First-principles data

Crystal  Space group  System  Functional  Remark  Result  measured
LaNaO₂  R-3m  Li atom occupying a Na lattice site (Li(Na)), 1 in every 7 substituted  GGA-PBEsol  -  substitution energy -0.09 eV  -
vacancy-ordered double perovskite Cl₆Cs₂Ti  -  O atom occupying a Cl lattice site (O(Cl)), 1 in every 24 substituted  GGA-PBEsol  -  substitution energy 1.16 eV  -
CoPdGe2  Pmn21  (100) surface, 5.1 Å film  GGA-PBEsol  -  mean distance to the nearest neighbour 2.344 Å; distance between the film's outermost nuclei 3.631 Å; shortest distance between two atoms 2.295 Å  -
AsPdSe  P2₁3  -  WC  -  density of states within about 0.4 eV of the Fermi level 0.430 states/eV per atom  -
AlInN₂  P3m1  -  GGA-PBE  -  lattice constant a 3.336 Å; lattice constant c 5.494 Å; density 5.324 g/cm³; mean distance to the nearest neighbour 1.969 Å; shortest distance between two atoms 1.881 Å  -
In2AlPAs2  Cm  -  GGA-PBE  without LO-TO splitting  highest zone-center phonon frequency 394 cm⁻¹  -
Al₅Cu  P2/m  (0 0 1)-oriented surface, thickness t = 6.7 Å  GGA-PBE  doubtful: it includes the strain energy of another functional's geometry  surface energy 0.73 J/m²  -
CoH₅LiSc  P4/nmm  -  PBE0  -  computed widest gap near the Fermi level 2.019 eV; computed gap between filled and empty levels 2.019 eV  -
Al₅Zn₃  P2/m  -  r²SCAN  -  lattice constant a 4.770 Å; lattice constant b 2.803 Å; lattice constant c 9.238 Å  -
anatase-type O₂Zr  -  N atom occupying an O lattice site (N(O)), 1 in every 20 substituted  GGA-PBEsol  -  lattice constant a 4.013 Å; lattice constant c 10.66 Å; mean distance from the doped site to its 3 nearest neighbours 2.153 Å; change in volume per atom 0.567 %  -
antipolar orthorhombic HfO₂  -  -  SevenNet-0 (machine-learned potential)  -  volume 11.7 Å³ per atom  volume 11.04 Å³/atom (diffraction)
BiSScTe₂  -  Zn atom occupying a Sc lattice site (Zn(Sc)) in a sheet, 25% Zn doping  r²SCAN  doubtful: the moment doesn't fit the electron count, so bands are partly filled on this k-mesh  net spin moment of the cell 0.556 μB; largest spin moment on one atom 0.080 μB  -
Al₅NiPt₂Ru₂  P4mm  -  GGA-PBEsol  -  density of states within about 0.4 eV of the Fermi level 0.429 states/eV per atom  -
AlBr₄Cs  Pnma  -  WC  -  volume 36.8 Å³ per atom  volume 38.05 Å³/atom (293 K, diffraction)
DyNiSb  F-43m  (1 1 0)-oriented surface, thickness t = 4.4 Å  GGA-PBEsol  -  work function 3.20 eV  -
Cu  Fm-3m  (001) surface, 9.1 Å film  GGA-PBE  -  surface energy 1.43 J/m²  Cu (Fm-3m): mean surface energy 1.6 J/m² (just below melting point, approximate)
As₂GaIn₂Sb  Cm  neutral missing Ga atom (v(Ga)), 30-atom host supercell  HSE  -  net spin moment of the cell 1 μB; largest spin moment on one atom 0.162 μB  -
IrPtSi₂  P2₁/m  (0 0 1)-oriented surface, thickness t = 12.1 Å  SevenNet-0 (machine-learned potential)  -  surface energy 0.92 J/m²  -
Hf2TiVN4  Cmmm  -  vdW-DF-cx  -  density of states within about 0.4 eV of the Fermi level 0.436 states/eV per atom; spin polarisation near the Fermi level 2.06 %; largest spin moment on one atom 1.195 μB  -
AlAs₅Ga₄  Cm  neutral missing As atom (v(As)) (site 1 of 5), 30-atom host supercell  GGA-PBE  -  mean outward shift of the defect site's first shell of neighbours -0.222 Å; largest shift of a host atom 0.438 Å  -
Nb2AsP  Imm2  (100) surface, 5.0 Å film  GGA-PBEsol  -  density of states within about 0.2 eV of the Fermi level 0.801 states/eV per atom  -
Co3Pd2  I4/mmm  (110) surface, 7.4 Å film  GGA-PBE  -  density of states within about 0.2 eV of the Fermi level 1.034 states/eV per atom; spin polarisation near the Fermi level -73.25 %; largest spin moment on one atom 2.099 μB  -
wurtzite SZn  P6₃mc  (10-10)-oriented surface, thickness t = 13.3 Å  GGA-PBE  -  electron affinity 3.82 eV  SZn (phase not stated): electron affinity 3.9 eV (300 K)
NbS₂  P4₂/mnm  (1 0 0)-oriented surface, thickness t = 9.0 Å  SevenNet-0 (machine-learned potential)  -  surface energy 0.07 J/m²  -